DFT results

The (010) surface plane of Al2 As1 Ga3 P4 [Cm, No. 8] (film thickness 3.9 Å) was studied in DFT-r2SCAN, where its ionization energy equals 5.93 eV.
An In atom occupying a Si lattice site (In_Si) in willemite-II trisilicon tetranitride (8.33% In doping) was studied in DFT-PBE, where its calculated largest gap near EF equals 3.755 eV and its calculated energy gap between occupied and unoccupied states equals 0.000 eV. Experiment gives undoped Si3N4 (cubic spinel, Fd-3m) a band gap of 4.8 eV (powder, soft X-ray absorption and emission spectroscopy).
Al1 Ga5 N6 [P31m, No. 157] was studied in DFT-PBE, where its formation enthalpy equals -0.60 eV/atom.
The (001) surface plane of titanium(IV) oxide-B (film thickness 12.5 Å) was studied in DFT-PBEsol, where its electron affinity (EA) equals 4.41 eV. In the lab, TiO2 (rutile, P42/mnm) shows an electron affinity of 4 eV (single crystal, vacuum-reduced n-type, derived using Au work function 4.9 eV, Au Schottky barrier height).
The (11-20) surface plane of Cd1 Hg1 Te2 [P3m1, No. 156] (film thickness 9.2 Å) was studied in DFT-r2SCAN, where its calculated minimum direct energy gap equals 1.462 eV.
The (0001) surface plane of hcp copper (film thickness 10.6 Å) was studied in rSCAN, where its work function φ equals 4.87 eV. Experiment gives Cu (fcc, Fm-3m) a work function of 4.4 eV (polycrystal).
Within DFT-PBE, a neutral P vacancy in B4PN3 [P-43m] (64-atom cell) (remark: doubtful) is found to have a total spin magnetic moment of the cell of 0.417 μB and a maximum spin magnetic moment on a single atom of 0.024 μB.
Within PBEsol+D3, the (010) surface plane of Al1 As2 Ga2 P1 [Imm2, No. 44] (film thickness 5.9 Å) is found to have an ionization energy of 5.38 eV.
Within DFT (LDA), Al3 In1 Mg3 O12 Sc2 [Cm, No. 8] (remark: doubtful: it includes the strain energy of another functional's geometry) is found to have a formation enthalpy of -3.19 eV/atom.
Within PW91, the (010) surface plane of Pb5 S3 Se2 [Immm, No. 71] (film thickness 9.2 Å) (remark: doubtful: it includes the strain energy of another functional's geometry) is found to have an E_surf of 0.27 J/m².
Within DFT-PBEsol, O8 Si1 Ti3 [P-4m2, No. 115] is found to have a cell parameter a of 5.734 angstrom and a unit cell dimension c of 8.149 angstrom.
A Sn atom occupying a Sb lattice site (Sn_Sb) in stibiocolumbite (SbNbO4) (25% Sn doping) was studied in DFT-r2SCAN, where its total spin magnetic moment of the cell equals 1 μB.
Within HSE06@PBE, a two-dimensional crystal of Mo1 Se1 Te1 [P-3m1, No. 164] (layer count 1) (remark: doubtful) is found to have an ionization energy of 4.88 eV.
Within DFT-PBEsol, an Al atom occupying a Ga lattice site (Al_Ga) in Ga2 Li3 [R-3m, No. 166] (1 out of 14) is found to have a cell parameter a of 4.347 angstrom, a unit cell dimension c of 13.82 angstrom, a mean dopant-site bond length (CN = 14) of 2.883 angstrom and a relative change in mean atomic volume of 0.479 %.
The (010) surface plane of stannous sulfide (SnS) [Pnma, No. 62] (film thickness 4.0 Å) was studied in DFT-PBE, where its calculated electronic band gap equals 1.21 eV. Experiment gives bulk SnS (Pnma) a band gap of 1.07 eV.
Ge3 Hf1 N8 Si1 Sn1 [Pm, No. 6] was studied in DFT (LDA) (remark: doubtful: it includes the strain energy of another functional's geometry), where its formation enthalpy equals -0.57 eV/atom.
Within DFT-HSE06, the (010) surface of Lu2YN3 [Immm] (9.6 Å film) is found to have an electron affinity (EA) of 2.53 eV.
Within PET-OMAD-S (machine-learned potential), the (11-20) surface plane of Hg1 Mg1 Te2 [R3m, No. 160] (film thickness 9.2 Å) is found to have an E_surf of 0.24 J/m².
Within DFT-PBE, In5P3AsSb [Cm] is found to have a cell parameter a of 7.512 angstrom, a unit-cell edge length b of 4.337 angstrom and a unit cell dimension c of 17.96 angstrom.
An Al atom occupying a Zn lattice site (Al_Zn) (site 1 of 2) in O3 Pb2 Zn1 [P4mm, No. 99] (1 out of 4) was studied in optB88-vdW (remark: doubtful: it includes the strain energy of another functional's geometry), where its substitution energy equals -1.47 eV.
Within WC, the (11-20) surface plane of C2 Sc1 V1 [R-3m, No. 166] (film thickness 6.1 Å) is found to have a mean density of states in a window of roughly ±0.2 eV centred on EF of 0.249 states/eV per atom.
Within Stillinger-Weber (force field), Hg4 S1 Se1 Te2 [Pm, No. 6] is found to have a volume of 29.9 Å^3/atom.
Within MACE-MPA-0 (machine-learned potential), Co2 Fe3 Pd1 [Cmmm, No. 65] (remark: doubtful: it relaxed to a cell whose proportions differ from the given one's by over 8%) is found to have a formation enthalpy of 0.01 eV/atom.
Within optB88-vdW, the (100) surface plane of Mo1 Si4 W1 [C2/m, No. 12] (film thickness 3.9 Å) is found to have a mean density of states in a window of roughly ±0.2 eV centred on EF of 1.132 states/eV per atom.
Within PET-OMAD-S (machine-learned potential), a neutral Se vacancy (V_Se) (next to 3 Bi and 3 Ge) in Bi1 Ge1 Sb1 Se4 [R3m, No. 160] (28-atom cell, μi = μi(pure element)) (remark: doubtful: it includes the strain energy of another functional's geometry) is found to have an E_f of 1.74 eV.
Within DFT (LDA), a neutral Ti interstitial in TiSn3S8 [R-3m] (24-atom cell, from the pure elements) (remark: doubtful: it includes the strain energy of another functional's geometry) is found to have an E_f of -3.22 eV.
Mg1 O3 Zn2 [R3, No. 146] was studied in PBE0, where its calculated electronic band gap equals 3.95 eV. When Mg1 O3 Zn2 (alloy, P63mc) is measured, the band gap is 3.99 eV (film, optical transmission).
Ce1 Fe1 Si1 [P4/nmm, No. 129] was studied in DFT-PBEsol, where its calculated electronic band gap equals 0.00 eV.
Within BLYP, the (110) surface plane of BC8 germanium (7.4 Å layer with hydrogen surface passivation) is found to have a calculated electronic band gap of 0.52 eV.
Within PW91, the (100) surface of TiCd [P4/nmm] (10.0 Å film) is found to have a mean density of states in a window of roughly ±0.2 eV centred on EF of 0.989 states/eV per atom.
Within revPBE, the (11-20) surface plane of Hf1 Mo1 N2 [P-6m2, No. 187] (film thickness 5.9 Å) is found to have a mean density of states in a window of roughly ±0.2 eV centred on EF of 0.639 states/eV per atom.
Within LAK, the (010) surface plane of Al5 As2 P2 Sb1 [Imm2, No. 44] (film thickness 6.0 Å) is found to have an electron affinity (EA) of 4.89 eV.